Computed values

* rocksalt barium monosulfide: derived from diffusion Monte Carlo on cohesion (with LDA's fixed nodes) and from the RPA on formation and cohesion (on r2SCAN's orbitals) shortfall of the RPA's cohesive energy 0.12 eV per atom
* SrRu2Te5 (Cmcm): r2SCAN net moment 0.00 μB/atom
* Ti9N (R-3m), u: 3.7, double counting: fixed, bands: pbesol, kelvin: 600: PBEsol+DMFT at 600 K with U = 3.7 eV and a fixed double counting magnetic ions' share of the states at the poorer edge of the gap by DMFT, taken as 0 if there is no gap or a wide band sets it 0.00 %
* CdTe (Pm-3n): r2SCAN+rVV10 volume 43.3 Å³/atom; vs measured: CdTe (F-43m): volume 34.01 Å³/atom (diffraction)